InGaAlN3 [P3m1, No. 156], at a pressure of 5 GPa by r²SCAN -> length of lattice vector a 3.232 Å, unit-cell edge length c 8.018 Å, crystallographic density Dx 5.804 g/cm³, mean nearest-neighbour distance 1.925 Å, d_min(In–first shell) 2.071 Å, largest In–ligand distance in the first coordination shell 2.164 Å
Na3TaSe3S [Cm, No. 8] by HSE -> length of lattice vector a 8.983 Å, b-axis lattice constant 9.165 Å, unit-cell edge length c 7.501 Å, crystallographic density Dx 3.424 g/cm³, mean nearest-neighbour distance 2.514 Å, conventional unit cell angle β 125.4 deg
CaPdGa2Ge [I4mm, No. 107] by r²SCAN -> length of lattice vector a 4.102 Å, unit-cell edge length c 11.34 Å, crystallographic density Dx 6.238 g/cm³, mean nearest-neighbour distance 2.634 Å
InAlSb2 [P3m1], +4.5% biaxial strain in the (11-20) plane by r²SCAN -> length of lattice vector a 4.614 Å, unit-cell edge length c 7.735 Å, crystallographic density Dx 4.649 g/cm³, mean nearest-neighbour distance 2.777 Å, d_min(Sb–first shell) 2.752 Å, largest Sb–ligand distance in the first coordination shell 2.943 Å
Pb5S2Se3 [I4/mmm], -1.5% biaxial strain in the (001) plane by HSE -> length of lattice vector a 4.247 Å, unit-cell edge length c 30.54 Å, crystallographic density Dx 8.062 g/cm³, mean nearest-neighbour distance 2.985 Å, d_min(Pb–first shell) 2.959 Å, largest Pb–ligand distance in the first coordination shell 3.123 Å
BaCaN4 [C2] by r²SCAN -> length of lattice vector a 6.678 Å, b-axis lattice constant 4.135 Å, unit-cell edge length c 6.944 Å, crystallographic density Dx 4.162 g/cm³, mean nearest-neighbour distance 1.640 Å, average distance between Ca and its 10 nearest neighbours 2.639 Å
LaPtSb [P6_3mc, No. 186] by r²SCAN -> length of lattice vector a 4.576 Å, unit-cell edge length c 8.438 Å, crystallographic density Dx 9.890 g/cm³, mean nearest-neighbour distance 2.853 Å; vs observed: LaPtSb (P63mc): a = 4.56, c = 8.287 Å (film, 40 nm, X-ray diffraction)
BaWO4 [I4_1/amd, No. 141] by r²SCAN -> length of lattice vector a 8.029 Å, unit-cell edge length c 7.180 Å, crystallographic density Dx 5.528 g/cm³, mean nearest-neighbour distance 1.934 Å; vs observed: BaWO4 (tetragonal, I41/a): density = 6.4 g/cm³
BaSr3Co2Pd2N2 [Fmmm, No. 69], (010) in-plane biaxial strain of +1% by r²SCAN -> length of lattice vector a 7.045 Å, b-axis lattice constant 10.74 Å, unit-cell edge length c 11.18 Å, crystallographic density Dx 5.958 g/cm³, mean nearest-neighbour distance 2.444 Å, d_min(Ba–first shell) 2.852 Å
VS2 [R-3m, No. 166] by r2SCAN+D3(BJ) -> length of lattice vector a 3.224 Å, unit-cell edge length c 17.72 Å, crystallographic density Dx 3.594 g/cm³, mean nearest-neighbour distance 2.350 Å, average distance between S and its 3 nearest neighbours 2.350 Å
AlBN2 [R3m, No. 160], +1.6% strain applied along the [0001] axis by r²SCAN -> length of lattice vector a 2.846 Å, unit-cell edge length c 14.19 Å, crystallographic density Dx 3.293 g/cm³, mean nearest-neighbour distance 1.652 Å, d_min(Al–first shell) 1.806 Å, largest Al–ligand distance in the first coordination shell 1.898 Å
SnS [Pnma, No. 62], +1.2% strain applied along the [001] axis by GGA-PBEsol -> length of lattice vector a 11.09 Å, b-axis lattice constant 3.969 Å, unit-cell edge length c 4.272 Å, crystallographic density Dx 5.325 g/cm³, mean nearest-neighbour distance 2.630 Å, d_min(S–first shell) 2.630 Å; vs observed: SnS (Pnma): a = 11.19, b = 3.98, c = 4.33 Å (295 K, synchrotron powder XRD, on the paper's own axes); unstrained SnS (orthorhombic, Pnma): density = 5.08 g/cm³
AgO [P4_2/mmc, No. 131] by r²SCAN -> length of lattice vector a 3.228 Å, unit-cell edge length c 5.564 Å, crystallographic density Dx 7.093 g/cm³, mean nearest-neighbour distance 2.131 Å; vs observed: AgO (P21/c): density = 7.4 g/cm³ (pycnometer)
LaZnSi [P6_3/mmc, No. 194] by GGA-PBEsol -> length of lattice vector a 4.172 Å, unit-cell edge length c 8.645 Å, crystallographic density Dx 5.920 g/cm³, mean nearest-neighbour distance 2.685 Å
BaIn2O4 [Fd-3m] by r²SCAN -> length of lattice vector a 9.654 Å, crystallographic density Dx 6.362 g/cm³, mean nearest-neighbour distance 2.257 Å, d_min(O–first shell) 2.224 Å, largest O–ligand distance in the first coordination shell 2.453 Å
BeZn3Se4 [Pm, No. 6], (010) in-plane biaxial strain of +1.6% by r²SCAN -> length of lattice vector a 6.535 Å, b-axis lattice constant 3.861 Å, unit-cell edge length c 6.893 Å, crystallographic density Dx 4.975 g/cm³, mean nearest-neighbour distance 2.367 Å, d_min(Zn–first shell) 2.430 Å
ScGe2TaO8 [I-4, No. 82] by r²SCAN -> length of lattice vector a 4.796 Å, unit-cell edge length c 10.43 Å, crystallographic density Dx 6.912 g/cm³, mean nearest-neighbour distance 1.823 Å
TiPdAl [P6_3/mmc, No. 194] by r²SCAN -> length of lattice vector a 4.453 Å, unit-cell edge length c 5.315 Å, crystallographic density Dx 6.596 g/cm³, mean nearest-neighbour distance 2.600 Å
WC-type MoP by r²SCAN -> length of lattice vector a 3.236 Å, unit-cell edge length c 3.179 Å, crystallographic density Dx 7.309 g/cm³, mean nearest-neighbour distance 2.453 Å, d_min(P–first shell) 2.453 Å, largest P–ligand distance in the first coordination shell 2.453 Å; vs observed: a = 3.23 Å (hP2), density = 7.34 g/cm³
Hf5BN4 [I4/m, No. 87], at a pressure of 3 GPa by r²SCAN -> length of lattice vector a 7.234 Å, unit-cell edge length c 4.548 Å, crystallographic density Dx 13.39 g/cm³, mean nearest-neighbour distance 2.260 Å, d_min(N–first shell) 2.257 Å, largest N–ligand distance in the first coordination shell 2.306 Å
WMo2Se2Te4 [P3m1, No. 156], (0001) in-plane biaxial strain of +1% by r2SCAN+rVV10 -> length of lattice vector a 3.486 Å, unit-cell edge length c 21.39 Å, crystallographic density Dx 7.702 g/cm³, mean nearest-neighbour distance 2.665 Å, d_min(Te–first shell) 2.710 Å, largest Te–ligand distance in the first coordination shell 2.711 Å
K2CaCl4 [C2/m, No. 12], (010) in-plane biaxial strain of +2% by r²SCAN -> length of lattice vector a 13.62 Å, b-axis lattice constant 4.032 Å, unit-cell edge length c 8.664 Å, crystallographic density Dx 2.078 g/cm³, mean nearest-neighbour distance 2.875 Å, d_min(K–first shell) 3.216 Å
laitakarite (Bi4Se2S), at a pressure of 1.5 GPa by r2SCAN+D3(BJ) -> length of lattice vector a 4.203 Å, unit-cell edge length c 39.51 Å, crystallographic density Dx 8.454 g/cm³, mean nearest-neighbour distance 2.914 Å; vs observed: Bi4Se2S (laitakarite, R-3m) at ambient pressure: a = 4.225, c = 39.93 Å, density = 8.12 g/cm³
Ca3LaFe4C4 [I4mm, No. 107] by r²SCAN -> length of lattice vector a 4.888 Å, unit-cell edge length c 16.38 Å, crystallographic density Dx 4.502 g/cm³, mean nearest-neighbour distance 2.236 Å, d_min(La–first shell) 2.856 Å, largest La–ligand distance in the first coordination shell 3.457 Å